DFT results

MnFe2Ni3 (Pmmm), +1.5% biaxial strain in the (100) plane by DFT-r2SCAN (remark: doubtful: it relaxed to a cell whose proportions differ from the given one's by over 8%) -> magnetic moment 1.96 μ_B/atom
LiCo4Ge6 (I-42m) by DFT-PBE -> magnetic moment 0.00 μ_B/atom
ZrPtSe4 (P-3m1) by DFT (LDA) -> volume per atom 21.4 Å³ per atom
LiZnPS4 (I-4), 2 GPa by PET-OMat-S (machine-learned potential) -> min. optical phonon freq. at Γ (imag. as negative) 86.05 cm-1
Ta3NbNi8 (P3m1), strained +1.5% in shear between [0001] and [1-100] by AM05 -> computed band-gap energy 0.00 eV
GeSi2 (Cm), 2 GPa by DFT-PBE -> hole effective mass (harmonic mean over directions) 0.197 m₀
B3 ZnO, -0.5% (111) biaxial strain by Tersoff (force field) -> volume per atom 11.7 Å³ per atom [experiment: unstrained ZnO (P63mc): volume = 11.90 Å³/atom (293 K, diffraction)]
Ca3SiSe (Imma), -3% biaxial strain parallel to (001), zero out-of-plane strain by HSE06@PBE -> computed band-gap energy 0.95 eV
Na2AgI3 (P-3m1), -0.8% biaxial strain in the (0001) plane by DFT-PBEsol -> computed band-gap energy 2.34 eV
1T-SnSe2 (P-3m1), +2% biaxial strain parallel to (0001), zero out-of-plane strain by HSE06+D3(BJ) -> computed minimum direct band gap 1.180 eV [experiment: unstrained SnSe2 (CdI2 type (C6), P-3m1): smallest direct gap = 1.62 eV (direct transition, optical absorption)]
AgAu4Sn (P-6m2) by DFT-PBE -> average DOS within approximately ±0.2 eV of the Fermi level 0.235 states/eV per atom
Li4PbSe2I2 (P4/mmm) by DFT-PBEsol -> min. optical phonon freq. at Γ (imag. as negative) 11.92 cm-1
LuFe2 (Fd-3m) by RPBE (remark: doubtful: it includes the strain energy of another functional's geometry) -> heat of formation -0.08 eV per atom
GeSi3O8 (Imm2) by MACE-MPA-0 (machine-learned potential) -> total energy with respect to the Cmmm-ordered phase 2.239 meV/atom
Ru4Ge3Si (R3) by SevenNet-0+D3(BJ) (machine-learned potential) (remark: without LO-TO splitting) -> ω_max(Γ) 342 cm-1
TiTaW2 (P-3m1), uniaxial strain ∥ [11-20]: +1% by DFT-PBE -> average DOS within approximately ±0.4 eV of the Fermi level 0.997 states/eV per atom
Y2SrTiO6 (R32), 2 GPa by DFT-PBEsol -> volume per atom 14.3 Å³ per atom
CdZn5S4Se2 (P3m1) by MACE-MPA-0+D3(BJ) (machine-learned potential) -> min. optical phonon freq. at Γ (imag. as negative) 29.21 cm-1
SnSi5 (P3m1) by DFT-r2SCAN -> Debye characteristic temperature from elastic data 493.1 K
Y2GeSiO7 (Cm), uniaxial strain ∥ [001]: -1% by HSE06@PBE -> computed band-gap energy 6.33 eV
Pt3NiAl4 (R3) by PET-OMAD-S (machine-learned potential) -> min. optical phonon freq. at Γ (imag. as negative) 94.04 cm-1
WMo5 (P2/m), -1.5% strain along the [100] axis, no transverse cell relaxation by EAM (force field) -> strain energy per atom 5.046 meV/atom, axial stress under uniaxial loading (tensile positive) -7.013 GPa
Pd3NiGe2Si2 (Pm), +2% (001) biaxial strain by MACE-MPA-0 (machine-learned potential) -> volume per atom 15.2 Å³ per atom
AlSbO4 (P3121), -1.5% biaxial strain in the (0001) plane by PET-OMAD-S (machine-learned potential) -> strain energy per atom 0.838 meV/atom, average in-plane normal stress (+ tensile, − compressive) -0.587 GPa